1. B2 ruthenium aluminide [Pm-3m], +0.75% biaxial strain parallel to (110): DFT-LDA atomic volume 13.1 Å3/atom [measured: unstrained RuAl (Pm-3m): volume = 13.39 Å³/atom (diffraction)]